When a neutral Hf interstitial in HfAsI (#156) (biaxially strained by -1% in the (0001) plane (ordered-cell indices), supercell of 27 atoms) is calculated with WC, the largest atomic spin magnetic moment is 0.001 μ_B.
We ran GGA-PBEsol on a neutral missing H atom (site 1 of 2) in tetragonal LiH2N (32-atom simulation cell) (remark: doubtful) and found that its largest atomic spin magnetic moment is 0.229 μ_B.
When Mg3CuCl8 (#10) is calculated with DFT-LDA, the largest atomic spin magnetic moment is 0.501 μ_B.
Experiment gives MnTiO3 (R3c) an ordered moment of 3.9 μB (for Mn, 2 K, neutron diffraction). When MnTiO3-II is calculated with HSE06 hybrid DFT (remark: not the ground state), the largest atomic spin magnetic moment is 4.543 μ_B.
We ran GGA-PBEsol on L21 CrFe2Al and found that its largest atomic spin magnetic moment is 0.948 μ_B.
When a neutral Si vacancy (site 1 of 2) in GeSi2N4 (P21/m) (28-atom cell) is calculated with SCAN, the largest atomic spin magnetic moment is 0.767 μ_B.
When a two-dimensional (2D) nanosheet of CoNiBr4 (#12) (N = 2 layers) is calculated with HSE06 hybrid DFT, the largest atomic spin magnetic moment is 2.617 μ_B.
Experimentally, CuCrS2 (R3m) has an ordered moment of 2.37 μB (for Cr, by neutron diffraction). When CuCrS2 (#160) is calculated with GGA-PBEsol, the largest atomic spin magnetic moment is 2.815 μ_B.